Calculated properties

- Rb3TaSe4 (I-43m): SCAN theoretical lowest direct band-gap energy E_dir 2.456 eV
- tetragonal CoPd5Si3 (I-4m2, tetragonal): HSE12s theoretical band gap 0.00 eV
- rhombohedral LaZnGeI (R-3m, rhombohedral): HSE06+D3 lattice parameter a 4.343 Å, lattice constant c 43.35 Å, density 5.681 g cm⁻³, nearest-neighbor distance averaged over all atoms 2.869 Å, minimum distance from Zn to its nearest neighbors 2.597 Å, longest Zn–neighbour distance in the first coordination sphere 2.635 Å
- monoclinic CsRbO2 (C2/c, monoclinic): HLE17 theoretical lowest direct band-gap energy E_dir 3.442 eV
- orthorhombic Mg4La2PtZn (Amm2, orthorhombic): PBEsol bulk modulus K 55 GPa
- Sc4TiMnNi6 (P-3m1): PBEsol magnetic moment per atom 0.26 μB/atom
- rhombohedral PbHg2ZnS4 (R3m, rhombohedral): mBEEF electron band mass 0.18 m0
- tetragonal La4BiS7 (P-4m2, tetragonal), external pressure of 2 GPa: HSE06 density of states within about 0.4 eV of the Fermi energy 0.172 states/eV per atom
- monoclinic HfZr2O (C2, monoclinic), external pressure of 3 GPa: r2SCAN longest Zr–neighbour distance in the first coordination sphere 2.276 Å, relative volume change -1.919 %
- orthorhombic Cs3AgH4 (Imm2, orthorhombic): LDA (remark: doubtful: it includes the strain energy of another functional's geometry) formation energy from the elements -0.24 eV/atom
- CaInI3 (R3m): LDA theoretical lowest direct band-gap energy E_dir 3.415 eV
- orthorhombic Ag2FeSnS4 (Fmm2, orthorhombic), +1% biaxial strain parallel to (001): SevenNet-0 (machine-learned potential) volume 23.3 A^3/atom; vs expt.: unstrained Ag2FeSnS4 (I-42m): volume 22.57 Å³/atom (diffraction)
- orthorhombic BaPbAsCl (Pmm2, orthorhombic): r2SCAN+rVV10 (remark: doubtful) mean Fermi speed 3.328 10⁵ m/s
- monoclinic perfluoropentacene (C2/m, monoclinic), external pressure of 2 GPa: DD-r2SCANH theoretical lowest direct band-gap energy E_dir 4.024 eV; vs expt.: C22F14 (P21/c): optical gap 1.78 eV (film, spectroscopic ellipsometry)
- tetragonal Au5Zn3 (P4/mmm, tetragonal), +1.5% biaxial strain in (001), no Poisson relaxation: HSE06 theoretical band gap 0.00 eV
- tetragonal Hf4TaC5 (I4/m, tetragonal): HSE06 theoretical band gap 0.00 eV
- B-tantalum(V) oxide (C2/c, monoclinic): HSE06 theoretical lowest direct band-gap energy E_dir 4.854 eV; vs expt.: Ta2O5 (Amm2): band gap 4.0 eV (powder, diffuse reflectance)
- C10Br8N2 (P21/c): rVV10 electron band mass 2.02 m0
- hexagonal PbRhO3 (P63/mmc, hexagonal): PBEsol density of states within about 0.2 eV of the Fermi energy 0.554 states/eV per atom
- Ti3AuIn2 (P4/mmm), -3% biaxial strain in the (001) plane: PBEsol density of states within about 0.2 eV of the Fermi energy 0.987 states/eV per atom, direction-averaged in-plane stress σ_ip (positive for tension) -4.636 GPa
- Hf3PAs (Cmcm): optPBE-vdW formation energy from the elements -0.78 eV/atom
- trigonal GeSi11 (P31m, trigonal): GFN1-xTB (tight binding) G_VRH 43.29 GPa, Hill-averaged Young's modulus 110.4 GPa, C11 146.9 GPa, C12 53.94 GPa, C13 41.73 GPa, C33 167.4 GPa
- trigonal La2CI2 (P-3m1, trigonal): SevenNet-l3i5+D3(BJ) (machine-learned potential) G_VRH 13.25 GPa, Hill-averaged Young's modulus 34.48 GPa, C11 67.09 GPa, C12 24.04 GPa, C13 12.41 GPa, C33 40.30 GPa
- kawazulite (Bi2Te2Se), +1.5% axial strain in the [1-100] direction: LDA theoretical band gap 0.00 eV; vs expt.: unstrained Bi2Te2Se (kawazulite, rhombohedral tetradymite-type, R-3m): band gap 0.3 eV (single crystal, 295 K, infrared reflectance with Kramers-Kronig analysis)